First-principles data

Crystal, Symmetry, System, Theory, Remark, Result, experiment
Pt9AuCu2, P4/mmm, "Va_Au^{0}, 48-atom cell, from the pure elements", DFT (PBEsol), -, defect formation energy 0.94 eV, -
Na10CuAgAs4, P2/m, -, hybrid DFT (HSE06), -, onset of strong absorption (10 per μm) 2.131 eV; reflectance at 589 nm 31.86 %; refractive index at 589 nm 3.539; extinction coefficient at 589 nm 0.414; refractive index at 193 nm 1.071; extinction coefficient at 193 nm 1.798, -
Ti3Sn, Pm-3n, "Sb_Sn, 1 in 8", MS-B86bl, -, density of states within about 0.4 eV of the Fermi level 1.444 states/eV per atom, -
Sr3Cu2Ge3, Cmcm, -, PET-OMat-S (machine-learned potential), without LO-TO splitting, top optical phonon 227 cm-1, -
ZrTiNb2N4, P3m1, "O substituting for N (next to 3 Nb and 3 Ti), 1 in 16", DFT (r2SCAN), -, substitution energy -1.64 eV, -
Cd5OS4, I-4m2, "(100) surface, 4.1 Å film", hybrid DFT (HSE06), "doubtful: the cells may differ in a second way, such as a distortion that only some of them made, so their differences needn't come from the stated change", ionization energy 6.21 eV, -
HfSe2, -, "Te_Se in a sheet, 1 in 32", DFT (r2SCAN), -, ionization energy 5.87 eV, -
Ga5AlN3Sb3, Cm, "(010) surface, 11.1 Å film", hybrid DFT (HSE06), -, calculated band gap 1.37 eV, -
GeF2, P212121, -, DSH, -, calculated widest gap near the Fermi level 6.663 eV; calculated gap between filled and empty levels 6.663 eV, -
Ba5Nb4O15, P-3m1, "Ru_Nb (6-fold site), 1 in 4", DFT (r2SCAN), -, calculated widest gap near the Fermi level 1.217 eV; calculated gap between filled and empty levels 1.149 eV, "undoped Ba5Nb4O15 (P-3m1): band gap = 3.59 eV (powder, UV-vis diffuse reflectance)"
Cu3In2, P-3m1, "(0001) surface, 10.8 Å film", DFT (LDA), doubtful: it includes the strain energy of another functional's geometry, surface energy 1.13 J/m2, -
VW3Co4Ge4, Pm, -, MACE-MPA-0 (machine-learned potential), -, bulk modulus 229 GPa, -
ZrPt2S2Se4, Cm, "free-standing 2D crystal, 2 layers", r2SCAN+D3(BJ), -, calculated band gap 0.90 eV, -
SrCo2Ga2 (1 0 0), P4/nmm, 4.2 Å film, DFT (r2SCAN), doubtful, work function 2.65 eV, -
Sc3Pt2Ga3 (10-10), P-62m, 6.1 Å film, r2SCAN+SOC, doubtful, density of states within about 0.2 eV of the Fermi level 0.668 states/eV per atom, -
Ta4MoWO12, C2/m, -, PET-OMat-S (machine-learned potential), doubtful: the cell and its end members may not have kept one structure, energy of mixing from Ta2MoO6 and Ta2WO6 in the P-31m structure -0.124 meV/atom, -